Calculated properties

We ran r²SCAN on orthorhombic ZnV3O8 (zinc vanadium oxide) in Iba2 (remark: the magnetic order is undecided) and found that its maximum local magnetic moment is 0.66 Bohr magnetons, its saturation magnetization is 0.08 T and its energetic preference for ferromagnetism over the lowest-lying alternative ordering is 0.0 meV per magnetic atom. When monoclinic Nd2NiMnO6 (neodymium nickel manganese oxide) in P2_1/c is calculated with r2SCAN+U (remark: 4f moments left out), the maximum local magnetic moment is 2.73 Bohr magnetons, the saturation magnetization is 0.51 T and the energetic preference for ferromagnetism over the lowest-lying alternative ordering is 26 meV per magnetic atom. When monoclinic RbCrF4 (rubidium chromium fluoride) in C2/c is calculated with r2SCAN+U, the maximum local magnetic moment is 2.37 Bohr magnetons, the saturation magnetization is 0.00 T and the energetic preference for ferromagnetism over the lowest-lying alternative ordering is -7 meV per magnetic atom. When L12 Ni3Cu is calculated with r²SCAN, the maximum local magnetic moment is 0.62 Bohr magnetons, the saturation magnetization is 0.47 T, the Fermi-level spin polarization magnitude is 62 % and the energetic preference for ferromagnetism over the lowest-lying alternative ordering is 52 meV per magnetic atom. We ran r2SCAN+U on LiMg6NiO8 in I4/mmm and found that its maximum local magnetic moment is 1.02 Bohr magnetons, its saturation magnetization is 0.08 T and its energetic preference for ferromagnetism over the lowest-lying alternative ordering is 8.5 meV per magnetic atom. When tetragonal Ni4FeS4 (nickel iron sulfide) in I-42m is calculated with r²SCAN, the maximum local magnetic moment is 2.54 Bohr magnetons, the saturation magnetization is 0.01 T, the Fermi-level spin polarization magnitude is 68 % and the energetic preference for ferromagnetism over the lowest-lying alternative ordering is 29 meV per magnetic atom. When monoclinic BaMn3O6 (barium manganese oxide) in C2 is calculated with r²SCAN, the maximum local magnetic moment is 3.20 Bohr magnetons, the saturation magnetization is 0.10 T and the energetic preference for ferromagnetism over the lowest-lying alternative ordering is -26 meV per magnetic atom. We ran r²SCAN on monoclinic Ti5TaC3 (titanium tantalum carbide) in C2/m and found that its maximum local magnetic moment is 0.04 Bohr magnetons, its saturation magnetization is 0.02 T and its Fermi-level spin polarization magnitude is 10 %. We ran HSE06 on rhombohedral Bi2CuFeO6 (bismuth copper iron oxide) in R3 and found that its maximum local magnetic moment is 3.86 Bohr magnetons, its saturation magnetization is 0.29 T and its energetic preference for ferromagnetism over the lowest-lying alternative ordering is 107 meV per magnetic atom. When monoclinic Ca7CrZr4O16 (calcium chromium zirconium oxide) in Cm is calculated with r²SCAN (remark: the magnetic order is undecided), the maximum local magnetic moment is 3.11 Bohr magnetons, the saturation magnetization is 0.13 T and the energetic preference for ferromagnetism over the lowest-lying alternative ordering is -1 meV per magnetic atom. When trigonal CaMn2F6 (calcium manganese fluoride) in P-31m is calculated with r2SCAN+rVV10 (remark: the magnetic order is undecided), the maximum local magnetic moment is 4.24 Bohr magnetons, the saturation magnetization is 0.95 T and the energetic preference for ferromagnetism over the lowest-lying alternative ordering is 0.0 meV per magnetic atom. We ran r²SCAN on rhombohedral NbTeSe in R3m (remark: the magnetic order is undecided) and found that its maximum local magnetic moment is 0.54 Bohr magnetons, its saturation magnetization is 0.13 T, its Fermi-level spin polarization magnitude is 59 % and its energetic preference for ferromagnetism over the lowest-lying alternative ordering is 1 meV per magnetic atom. When monoclinic Mg3FeO4 (magnesium iron oxide) in C2/m is calculated with r2SCAN+U+rVV10, the maximum local magnetic moment is 3.44 Bohr magnetons, the saturation magnetization is 0.00 T and the energetic preference for ferromagnetism over the lowest-lying alternative ordering is -2 meV per magnetic atom. We ran r2SCANh on monoclinic Sn7MoO16 (tin molybdenum oxide) in C2 and found that its maximum local magnetic moment is 1.07 Bohr magnetons, its saturation magnetization is 0.00 T and its energetic preference for ferromagnetism over the lowest-lying alternative ordering is -2 meV per magnetic atom. We ran r²SCAN on rhombohedral Hf-Os-Al compound Hf2Os3Al in R-3m and found that its maximum local magnetic moment is 0.46 Bohr magnetons, its saturation magnetization is 0.17 T, its Fermi-level spin polarization magnitude is 15 % and its energetic preference for ferromagnetism over the lowest-lying alternative ordering is 4 meV per magnetic atom. When tetragonal Fe-Co-Pt-Cu compound Fe2CoPt4Cu in P4mm is calculated with r²SCAN, the maximum local magnetic moment is 3.30 Bohr magnetons, the saturation magnetization is 1.04 T, the Fermi-level spin polarization magnitude is 53 % and the energetic preference for ferromagnetism over the lowest-lying alternative ordering is 10 meV per magnetic atom. When tetragonal Co5SiB2 in I4/mcm is calculated with r²SCAN (remark: the magnetic order is undecided), the maximum local magnetic moment is 1.25 Bohr magnetons, the saturation magnetization is 0.86 T, the Fermi-level spin polarization magnitude is 3 % and the energetic preference for ferromagnetism over the lowest-lying alternative ordering is 2 meV per magnetic atom. We ran r²SCAN on rhombohedral Fe5Ge2 (iron germanide) in R-3m and found that its maximum local magnetic moment is 2.80 Bohr magnetons, its saturation magnetization is 1.63 T, its Fermi-level spin polarization magnitude is 46 % and its energetic preference for ferromagnetism over the lowest-lying alternative ordering is 36 meV per magnetic atom. We ran r²SCAN on CsCl-type FeRh and found that its maximum local magnetic moment is 3.43 Bohr magnetons, its saturation magnetization is 1.91 T, its Fermi-level spin polarization magnitude is 83 % and its energetic preference for ferromagnetism over the lowest-lying alternative ordering is 56 meV per magnetic atom. As measured, it has an ordered moment of 3.3 μB (for Fe, neutron diffraction) and a saturation moment per atom of 1.85 μB (CsCl-type, polycrystal, 52.0 at.% Rh; high-temperature ferromagnetic phase, extrapolated to 0 K, magnetization). We ran r²SCAN on triclinic Mg7CrO2(O2)7 in P1 and found that its maximum local magnetic moment is 2.17 Bohr magnetons, its saturation magnetization is 0.00 T and its energetic preference for ferromagnetism over the lowest-lying alternative ordering is -2 meV per magnetic atom. When triclinic Sc15RuW16N48 (scandium ruthenium tungsten nitride) in P1 is calculated with r²SCAN (remark: the magnetic order is undecided), the maximum local magnetic moment is 0.64 Bohr magnetons, the saturation magnetization is 0.01 T and the energetic preference for ferromagnetism over the lowest-lying alternative ordering is 0.0 meV per magnetic atom. When trigonal In36TcTe18Se17 in P3m1 is calculated with r²SCAN (remark: the magnetic order is undecided), the maximum local magnetic moment is 2.77 Bohr magnetons, the saturation magnetization is 0.01 T and the energetic preference for ferromagnetism over the lowest-lying alternative ordering is 0.0 meV per magnetic atom. We ran r²SCAN on triclinic Sr5La5CuNi4O20 in P1 (remark: the magnetic order is undecided) and found that its maximum local magnetic moment is 1.02 Bohr magnetons, its saturation magnetization is 0.05 T and its Fermi-level spin polarization magnitude is 100 %. When trigonal FeAlTeO6 in P-31c is calculated with HSE06, the maximum local magnetic moment is 4.15 Bohr magnetons, the saturation magnetization is 0.00 T and the energetic preference for ferromagnetism over the lowest-lying alternative ordering is -16 meV per magnetic atom.